formula; symmetry; method; atomic volume [Å³/atom]; measured
rhombohedral chromium(III) chloride; R-3c; DFT (LDA); 18.5; CrCl3 (P3212): volume 22.60 Å³/atom (diffraction)
monoclinic CuAg2C3N3S3; Cm; DFT (LDA); 18.9; -